DFT results

At the MACE-MPA-0 (machine-learned potential) level, Ir2MoTa in #47 (remark: without LO-TO splitting) shows a highest Γ-point phonon frequency of 196 1/cm.
At the PET-OMAD-S (machine-learned potential) level, diyttrium carbide electride (under biaxial strain of -0.8% in the (0001) plane) (remark: without LO-TO splitting) shows a highest Γ-point phonon frequency of 416 1/cm.
According to rVV10, Nb3Te2 in #139 (under biaxial strain of +1% in the (001) plane) (remark: without LO-TO splitting) has a highest Γ-point phonon frequency of 252 1/cm.
At the HSE06+D3(BJ) level, Nb2HfTe6 in #162 (remark: without LO-TO splitting) shows a highest Γ-point phonon frequency of 258 1/cm.
According to DFT (r2SCAN), KGaSnS4 in I-4 (+1.5% biaxial strain in the (001) plane) (remark: without LO-TO splitting) has a highest Γ-point phonon frequency of 367 1/cm.
According to DFT (PBEsol), Cd6S2Te3Se in #8 (remark: without LO-TO splitting) has a highest Γ-point phonon frequency of 263 1/cm.
According to rVV10, PtTiS3Se in #156 (under biaxial strain of -1.6% in the (0001) plane) (remark: without LO-TO splitting) has a highest Γ-point phonon frequency of 343 1/cm.
At the DFT (PBEsol) level, Pt5ZrAs in #123 (remark: without LO-TO splitting) shows a highest Γ-point phonon frequency of 238 1/cm.
At the DFT (PBEsol) level, Al6N5P in P31m (+1.2% biaxial strain in the (0001) plane) (remark: without LO-TO splitting) shows a highest Γ-point phonon frequency of 700 1/cm.
At the HSE12 level, AcSCl in #216 (under biaxial strain of +1% in the (111) plane) (remark: without LO-TO splitting) shows a highest Γ-point phonon frequency of 221 1/cm.
According to HISS, Ag3SeO4F in P-43m (remark: without LO-TO splitting) has a highest Γ-point phonon frequency of 907 1/cm.
At the SevenNet-l3i5 (machine-learned potential) level, Tl2PdBr6 in #225 (remark: without LO-TO splitting) shows a highest Γ-point phonon frequency of 226 1/cm.
At the DFT (PBEsol) level, SrO2 (strontium peroxide) in #63 (remark: without LO-TO splitting) shows a highest Γ-point phonon frequency of 900 1/cm. In the lab, SrO2 (I4/mmm) shows a highest zone-centre phonon of 865 cm⁻¹ (powder, Raman).
At the DFT (r2SCAN) level, ZnH2CdO2Cl2 in #156 (remark: without LO-TO splitting) shows a highest Γ-point phonon frequency of 3738 1/cm.
At the PET-MAD-S 1.6 (machine-learned potential) level, AlGa7 in #187 (remark: without LO-TO splitting) shows a highest Γ-point phonon frequency of 192 1/cm.
At the DFT (r2SCAN) level, Nb2LiNaS4 in #164 (remark: without LO-TO splitting) shows a highest Γ-point phonon frequency of 427 1/cm.